First-principles data

PbGeSi6C6Sn2 (space group Pm), sheet, 1 layer; rVV10; mean distance to the nearest neighbour 2.026 Å; height between the outermost atoms 11.40 Å; lattice constant a 3.250 Å; lattice constant b 5.394 Å
zinc-blende scandium nitride (space group No. 216), substitutional Cd impurity at the Sc site, 1 in 16; DFT-PBEsol; computed widest gap near the Fermi level 2.341 eV; computed gap between filled and empty levels 0.000 eV [experimental value: undoped ScN (rock salt, Fm-3m): band gap = 1.2 eV (ARPES)]
β-silicon nitride (space group No. 176); DFT-PBE; lattice constant a 7.665 Å; lattice constant c 2.927 Å [experimental value: a = 7.608, c = 2.911 Å (hexagonal, 298 K, hexagonal form with the shorter c axis)]
TaMoS4 (space group Pmmn); DFT (LDA) (remark: without LO-TO splitting); highest zone-center phonon frequency 423 cm⁻¹
GaInN2 (space group No. 160), neutral Ga-on-In antisite, 28-atom cell, from the pure elements; PET-OMat-S (machine-learned potential); formation energy -1.26 eV
Cd4SeTe3 (space group Pm), In substituting for Cd (site 2 of 4), 1 in 16; DFT-PBEsol; computed gap between filled and empty levels 0.000 eV
zirconia, (100) thin film, about 9 Å thick; DFT-PBE; computed smallest direct gap 3.071 eV
In3GaSe4 (space group Cm), sheet, 1 layer; PBEsol+D3 (remark: doubtful); electron affinity 4.49 eV
Ga3In3S2Se4, substitutional Cl impurity at the S site (next to 2 Ga and 1 In) in a sheet, 25% Cl; DFT-PBEsol; work function 4.05 eV
GeSeSnTe (space group No. 160), (010)-oriented surface, 4.2 Å film; MACE-MPA-0 (machine-learned potential); surface energy 0.16 J/m²
B4NP3 (space group No. 215); MACE-MPA-0+D3(BJ) (machine-learned potential); formation energy -0.30 eV per atom
C2SiTa (space group No. 156), (11-20)-oriented surface, 6.4 Å film; DFT (LDA) (remark: doubtful: it includes the strain energy of another functional's geometry); surface energy 2.32 J/m²
Ge2Hf3O16Si2Sn (space group No. 5); DFT-PBEsol; density 7.725 g/cm³; mean distance to the nearest neighbour 1.785 Å; lattice constant a 6.745 Å; lattice constant b 10.50 Å; lattice constant c 6.748 Å; β of the conventional cell 90.03 °
O4SiSn (space group No. 141), (110)-oriented surface, 11.6 Å film; HSE06@PBE; ionization potential 9.26 eV
CuNa3O2 (space group No. 15); DFT-PBEsol; lattice constant a 7.930 Å; lattice constant b 10.44 Å; lattice constant c 5.276 Å
In2SSe2 (space group No. 8), two-dimensional crystal, 1 layer; PBE+D3(BJ); computed smallest direct gap 1.006 eV